{"compound": "W3Sb", "space_group": "P4/nmm, tetragonal", "method": "r²SCAN", "calculated band gap [eV]": 0.00}
{"compound": "Sr4CuTa3O12", "space_group": "P21/c", "method": "r²SCAN", "calculated band gap [eV]": 0.32}
{"compound": "ZnBaH4", "space_group": "Pnma, orthorhombic", "method": "HSE06", "calculated band gap [eV]": 4.03}
{"compound": "CoFe3N", "space_group": "Pm-3m, cubic", "method": "r²SCAN", "calculated band gap [eV]": 0.00}
{"compound": "PdCo23Er8B16", "space_group": "Fmmm, orthorhombic", "method": "r²SCAN", "remark": "4f levels left out", "calculated band gap [eV]": 0.00}
{"compound": "rhombohedral Bi2Te3", "space_group": "R-3m, rhombohedral", "method": "r2SCAN+D4", "calculated band gap [eV]": 0.76, "observed": "band gap 0.15 eV (tellurobismuthite)"}
{"compound": "MoSeS", "space_group": "P3m1, trigonal", "method": "DD-r2SCANH with spin-orbit coupling", "calculated band gap [eV]": 0.91, "observed": "MoSeS (Janus 1H monolayer, P3m1): optical gap 1.75 eV (monolayer, 77 K, photoluminescence)"}
{"compound": "Be2SnSiAs4", "space_group": "Pc", "method": "r²SCAN", "calculated band gap [eV]": 0.90}
{"compound": "MnCaSiO5", "space_group": "C2/c, monoclinic", "method": "PBE0", "calculated band gap [eV]": 4.05}
{"compound": "ThAuIn", "space_group": "F-43m", "method": "HSE06", "calculated band gap [eV]": 0.29}
{"compound": "InRuSi2P5", "space_group": "P1, triclinic", "method": "DD-r2SCANH with spin-orbit coupling", "calculated band gap [eV]": 1.51}
{"compound": "In2SrP2", "space_group": "P63/mmc, hexagonal", "method": "evGW0", "calculated band gap [eV]": 1.17}
{"compound": "SnTe", "space_group": "P63/mmc", "method": "HSE06", "calculated band gap [eV]": 0.00, "observed": "SnTe (Fm-3m): band gap 0.2 eV"}
{"compound": "Al8C3N4", "space_group": "R3m, rhombohedral", "method": "HSE06", "calculated band gap [eV]": 1.84}
{"compound": "VAg3Se4", "space_group": "Pmn21, orthorhombic", "method": "HSE06", "calculated band gap [eV]": 1.03}
{"compound": "Sc3SbS3", "space_group": "I4132", "method": "HSE06", "calculated band gap [eV]": 0.51}
{"compound": "Zr3Tl4O12", "space_group": "P-1, triclinic", "method": "HSE06", "calculated band gap [eV]": 2.63}
{"compound": "Re2Nb3HfB4", "space_group": "Amm2, orthorhombic", "method": "r²SCAN", "calculated band gap [eV]": 0.00}
{"compound": "AlIn2Cs3Te6", "space_group": "I4/mcm, tetragonal", "method": "DD-r2SCANH with spin-orbit coupling", "calculated band gap [eV]": 2.26}
{"compound": "Ir2OsCo3", "space_group": "P-62m, hexagonal", "method": "r²SCAN", "calculated band gap [eV]": 0.00}
{"compound": "Ir2Pb3Te3", "space_group": "R-3, rhombohedral", "method": "HSE06", "calculated band gap [eV]": 0.52}
{"compound": "Ti2GeO6", "space_group": "P321, trigonal", "method": "r²SCAN", "calculated band gap [eV]": 2.77}
{"compound": "wurtzite BeS", "method": "HSE06+D3", "calculated band gap [eV]": 4.49, "observed": "BeS (F-43m): band gap 5.5 eV"}
{"compound": "sodalite-type WAl6Sr4O16", "space_group": "I-43m, cubic", "method": "HSE06", "calculated band gap [eV]": 5.22}
{"compound": "Ca6Br2O12", "space_group": "P-1, triclinic", "method": "HSE06", "calculated band gap [eV]": 3.26}
{"compound": "Sc3TlS5", "space_group": "P21/m, monoclinic", "method": "HSE06", "calculated band gap [eV]": 2.13}
{"compound": "Cu3SbS3", "space_group": "P213, cubic", "method": "HSE06", "calculated band gap [eV]": 2.18, "observed": "Cu3SbS3 (phase not stated): band gap 1.83 eV (approximate value)"}
{"compound": "WSnCu6S8", "space_group": "P-4m2, tetragonal", "method": "HSE06", "calculated band gap [eV]": 0.58}
{"compound": "Y9N11", "space_group": "P4/mmm, tetragonal", "method": "r²SCAN", "calculated band gap [eV]": 0.19}
{"compound": "Pt2B", "space_group": "P63/mmc", "method": "r²SCAN", "calculated band gap [eV]": 0.00}
{"compound": "Ga3Fe5C", "space_group": "P63/mcm, hexagonal", "method": "r²SCAN", "calculated band gap [eV]": 0.00}
{"compound": "Hf2NiSb2", "space_group": "I-42d", "method": "HSE06", "calculated band gap [eV]": 0.00}